Simulation summary

HP3-SiS2, +1.5% uniaxial deformation along [110] by HSE12s => cell volume per atom 22 Å³/atom [expt.: unstrained SiS2 (I-42d): volume 21.34 Å³/atom (diffraction)]